DFT results

C2 N4 Nb1 Ta5 [Cm]; PBEsol (remark: doubtful: it includes the strain energy of another functional's geometry); formation energy per atom -1.0 eV/atom
wurtzite aluminium arsenide; LDA; bulk modulus K 74 GPa; vs expt.: AlAs (F-43m): bulk modulus 77.2 GPa
wurtzite SiGe [P63mc]; r2SCAN; formation energy per atom 0.0 eV/atom
Mo2 S3 Se1 [P3m1], under biaxial strain of +3% in the (0001) plane; PBE+D3(BJ); (0001) out-of-plane strain -1.015 %
Se5 Sn2 Te3 Zr2, 2D slab; PBE; average nearest-neighbor distance ⟨dNN⟩ 2.744 Å; geometric thickness (center to center of the outermost atoms) 3.803 Å; lattice parameter a 7.674 Å; lattice parameter b 13.95 Å; mean distance between the tin site and the 6 closest atoms 2.845 Å
elemental tin (Sn) [P6_3/mmc]; PBEsol; mean atomic volume 35 Å³ per atom; vs expt.: Sn (I41/amd): volume 27.06 Å³/atom (298 K, diffraction)
Ge1 O4 Sn1 [P2_1/c]; PBE; lowest zone-centre optic mode frequency (negative when imaginary) 128.4 cm⁻¹
alpha-LiFeO2-type lithium indate, at p = 5 GPa; PBEsol; conduction-band effective mass 0.31 m_e